First-principles data

Sn<sub>7</sub>C (space group P-43m); DFT (LDA); density of states within about 0.2 eV of the Fermi energy: 0.383 states/eV per atom
BaCaNb<sub>2</sub>O<sub>6</sub> (space group P4/mmm), under 10 GPa; rev-vdW-DF2; density of states within about 0.2 eV of the Fermi energy: 0.237 states/eV per atom
V6CuNi (space group Pm-3); optB88-vdW; density of states within about 0.2 eV of the Fermi energy: 1.451 states/eV per atom; Hill-averaged shear modulus G<sub>H</sub>: 87.99 GPa; Young's modulus (Voigt–Reuss–Hill average): 229.7 GPa; stiffness matrix element C11: 363.2 GPa; stiffness matrix element C12: 113.3 GPa; stiffness matrix element C44: 69.38 GPa
HfTa2MoC4 (space group R3m); DFT-PBEsol; density of states within about 0.2 eV of the Fermi energy: 0.313 states/eV per atom
SrGa<sub>2</sub>Al<sub>2</sub> (space group Imm2); DFT-PBE; density of states within about 0.2 eV of the Fermi energy: 0.235 states/eV per atom
AuAlSbCl (space group R3m), under 1.5 GPa; vdW-DF; density of states within about 0.2 eV of the Fermi energy: 0.348 states/eV per atom; avg. Fermi velocity v<sub>F</sub>: 6.260 10⁵ m/s
Mg<sub>2</sub>TiMnO<sub>6</sub> (space group P4/mmm); DFT-PBE (remark: not the ground state; doubtful); density of states within about 0.2 eV of the Fermi energy: 0.061 states/eV per atom; spin polarisation near the Fermi level: 36.81 %
CSi7 (space group R3), -0.8% biaxial strain in the (0001) plane; DFT-PBE; density of states within about 0.2 eV of the Fermi energy: 0.132 states/eV per atom; E<sub>strain</sub>: 1.385 meV atom⁻¹; ⟨σ<sub>∥</sub>⟩ (tension positive): -1.673 GPa
ScTi<sub>3</sub>C<sub>4</sub> (space group Cmmm), (010)-plane biaxial strain: -1.5%; TPSS; density of states within about 0.2 eV of the Fermi energy: 0.258 states/eV per atom
Nb<sub>2</sub>MnFe (space group P4/mmm), keeping the V<sub>2</sub>MnFe lattice; vdW-DF-C09; density of states within about 0.2 eV of the Fermi energy: 0.781 states/eV per atom; avg. Fermi velocity v<sub>F</sub>: 3.466 10⁵ m/s; spin polarisation near the Fermi level: 26.65 %; largest atomic spin magnetic moment: 0.510 Bohr magnetons
S (sulfur) (space group C2/m), under 4.5 GPa; PW91 (remark: doubtful); density of states within about 0.2 eV of the Fermi energy: 0.166 states/eV per atom
CsCl-type SiRu; PBE+rVV10L; density of states within about 0.2 eV of the Fermi energy: 0.148 states/eV per atom
ReSSe, sheet; DFT-PBEsol; density of states within about 0.2 eV of the Fermi energy: 0.536 states/eV per atom; in-plane ⟨Y<sub>2D</sub>⟩: 133.0 N/m
TiCoNiAl (space group P4mm); PW91; density of states within about 0.2 eV of the Fermi energy: 0.816 states/eV per atom; avg. Fermi velocity v<sub>F</sub>: 2.604 10⁵ m/s; spin polarisation near the Fermi level: 6.74 %; largest atomic spin magnetic moment: 0.656 Bohr magnetons
Hf<sub>4</sub>Zn<sub>3</sub> (space group P6/mmm), keeping the Hf<sub>4</sub>Al<sub>3</sub> lattice; DFT-PBEsol; density of states within about 0.2 eV of the Fermi energy: 1.024 states/eV per atom
Sr<sub>2</sub>BiNbO<sub>6</sub> (space group P4/mmm); DFT-PBE; density of states within about 0.2 eV of the Fermi energy: 0.124 states/eV per atom
ordered Sn<sub>0.5</sub>Ge<sub>0.25</sub>Si<sub>0.25</sub> (space group P3m1), uniaxially strained by +2% along [0001]; DFT-PBEsol; density of states within about 0.2 eV of the Fermi energy: 0.264 states/eV per atom
ordered PdSe<sub>0.5</sub>Te<sub>0.5</sub> (space group P-6m2); DFT-r2SCAN; density of states within about 0.2 eV of the Fermi energy: 0.530 states/eV per atom
AuO2 (space group Fmmm); rev-vdW-DF2; density of states within about 0.2 eV of the Fermi energy: 0.798 states/eV per atom; avg. Fermi velocity v<sub>F</sub>: 2.387 10⁵ m/s
NbMn (space group R-3m); revPBE; density of states within about 0.2 eV of the Fermi energy: 0.984 states/eV per atom; avg. Fermi velocity v<sub>F</sub>: 4.499 10⁵ m/s
Fe<sub>2</sub>PtNi (space group Cmmm), (010)-plane biaxial strain: -2%; DFT-PBE; density of states within about 0.2 eV of the Fermi energy: 0.627 states/eV per atom; spin polarisation near the Fermi level: -33.61 %; largest atomic spin magnetic moment: 2.696 Bohr magnetons
L10 iron platinum, (001)-plane biaxial strain: -1%; PW91; density of states within about 0.2 eV of the Fermi energy: 0.608 states/eV per atom; avg. Fermi velocity v<sub>F</sub>: 5.309 10⁵ m/s; spin polarisation near the Fermi level: -24.85 %; largest atomic spin magnetic moment: 2.811 Bohr magnetons; vs lab value: FePt (P4/mmm): ordered moment 2.8 μB (for Fe, by neutron diffraction, on a bulk sample)
NbWSe<sub>4</sub> (space group P-6m2), uniaxially strained by -4.5% along [1-100]; r²SCAN+rVV10; density of states within about 0.2 eV of the Fermi energy: 0.441 states/eV per atom; E<sub>strain</sub>: 22.58 meV atom⁻¹; σ (uniaxial, tension positive): -7.473 GPa
Hf<sub>2</sub>ZrC<sub>3</sub> (space group Immm); DFT-PBEsol; density of states within about 0.2 eV of the Fermi energy: 0.146 states/eV per atom; Drude plasma energy ħω_p averaged over directions: 3.365 eV; direction-averaged resistivity scaling figure of merit (ρ<sub>0λ</sub>): 29.50 10⁻¹⁶ Ω m²